DFT results

Compound & Symmetry & System & Functional & Remark & Result & observed \\
\hline
L10 FePd & No. 123 & - & r²SCAN & - & magnetic moment 1.7 Bohr magnetons per atom & Fe0.5Pd0.5 (alloy, Fm-3m): saturation moment per atom = 1.586 μB \\
monoclinic HfSnO4 & No. 13 & - & PBE0, of the electrons alone, at long wavelengths & - & real part of the refractive index 1.998; n_max − n_min 0.053 & - \\
rhombohedral ScFeCo2 & No. 166 & - & r²SCAN & - & compression modulus 146 GPa & - \\
monoclinic Ti8C3N2 & No. 12 & (20-1)-oriented surface & r²SCAN & on the Ti2C side of (20−1), O next to Ti, H to C & r2SCAN dissociative adsorption energy of H2O (adjacent fragments) -2.09 eV & - \\
CdAlAsSe & Pca21 & - & r²SCAN & - & electron effective mass in the lightest direction 0.13 m_0; largest principal value of the conduction-band effective mass tensor 0.15 m_0; energy of the next band above the CBM at the same k-point, relative to the CBM 0.66 eV; minimum CB to CB+1 separation ΔE_min around the CBM 0.57 eV; magnitude of the exchange splitting of the conduction band edge 0.00 eV; hole effective mass in the lightest direction 0.42 m_0 & - \\
orthorhombic RhInSb & No. 39 & - & r2SCAN+rVV10 & - & average volume per atom 20 Å³/atom & - \\
cubic Ir2BeAl & No. 225 & - & r²SCAN & - & theoretical density 14.31 g/cm³; energy relative to competing phases 23 meV per atom; cohesive energy (E_coh) 6.23 eV per atom; electronic DOS g(E_F) 0.21 per eV per atom & - \\
tetragonal CeZnSbO & No. 129 & (102)-oriented surface & r²SCAN & - & adsorption energy of the undissociated NH3 molecule with the r²SCAN meta-GGA -0.77 eV & - \\
BaInBi & P3m1 & - & r2SCANh & - & average volume per atom 38 Å³/atom & - \\
HfZr3 & P63/mmc & (10-11) surface & r²SCAN & - & surface energy per unit area 1.9 J/m^2 & - \\
tetragonal MnO2 & No. 87 & (110)-oriented surface & r²SCAN & - & VBM depth below vacuum 7.4 eV & - \\
trigonal Fe4AlGe & No. 156 & (11-20)-oriented surface, slab: large & r²SCAN & - & r2SCAN-calculated carbon adsorption energy ΔE_C 2.06 eV; r2SCAN-calculated oxygen adsorption energy ΔE_O -0.99 eV; r²SCAN adsorption energy difference ΔE_C* − ΔE_O* 3.046 eV & - \\
orthorhombic Ru2Si & No. 62 & (010)-oriented surface & r²SCAN & - & surface energy per unit area 2.4 J/m^2 & - \\
orthorhombic Hf5Ge4 & No. 62 & N(i) & r²SCAN & - & binding energy E_b of one inserted N atom 0.51 eV; V(host + one N atom) − V(host) 8.6 Å³; net spin moment change of the simulation cell after inserting one nitrogen atom 0.00 μ_B & - \\
monoclinic ZrMo7S16 & No. 8 & - & HSE & - & calculated band gap including spin-orbit coupling 0.06 eV & - \\
cubic Sr3Hg3Bi4 & No. 220 & - & r2SCAN+rVV10 & - & ΔE for the lowest-energy site swap of two unlike atoms 0.89 eV & - \\
Ni27ZnSi26 & Pm-3m & - & r²SCAN & - & compression modulus 200 GPa & - \\
orthorhombic MoMnAs2 & No. 31 & - & r²SCAN & - & rigidity modulus 81 GPa; Young's modulus E 199 GPa & - \\
famatinite-type Cu3AsSe4 & - & - & r2SCAN+rVV10 & - & ΔE_f -0.2 eV per atom & formation enthalpy = -146.3 kJ/mol (powder, 298 K, EMF) \\
La2O2Te & I4/mmm & no spin & r²SCAN & - & theoretical density 6.47 g/cm³; cohesive energy (E_coh) 6.46 eV per atom & - \\
Sr3Ge2O7 & P21/m & (001) surface & r2SCAN+rVV10 & - & surface energy per unit area 0.5 J/m^2 & - \\
monoclinic ordered Ga0.5Al0.5PO4 & No. 5 & - & r²SCAN & - & average volume per atom 14 Å³/atom & - \\
monoclinic RuVTe3 & No. 11 & - & r2SCAN+rVV10 & - & ΔE_f -0.2 eV per atom & - \\
monoclinic ordered Sr0.75Ca0.25TiO3 & No. 5 & - & r²SCAN & - & calculated bandgap energy 2.5 eV & - \\
clinopyroxene CaZnGe2O6 & - & - & HSEsol & - & calculated bandgap energy 4.6 eV & - \\
GeSi7O16 & P3121 & - & HSE & - & magnetic moment 0.0 Bohr magnetons per atom & - \\
triclinic Zr30PO12N30 & No. 1 & ISPIN = 1 & r²SCAN & - & ΔE_f -2.2 eV per atom & - \\
triclinic Sr24NbW7O48 & No. 2 & - & r2SCANh & - & theoretical density 6.18 g/cm³; energy relative to competing phases 14 meV per atom & - \\
tetragonal NaZnP & No. 129 & - & r²SCAN & - & r2SCAN-calculated ε_inf 7.86 & - \\
orthorhombic BaGd2Te4 & No. 62 & - & r²SCAN & - & ΔE_f -1.8 eV per atom & - \\
tetragonal ordered Ge0.5Si0.5S2 & No. 82 & V(Si)[0], silicon-rich environment & r²SCAN & - & formation energy E_f 4.4 eV & - \\
rhombohedral CeIr3 & No. 166 & (0001)-oriented surface & r²SCAN & on (0001), next to Ce and Ir & E_a(H2* dissociation, r2SCAN) 0.03 eV; TS energy for H2 bond scission calculated with the r2SCAN meta-GGA -0.21 eV & - \\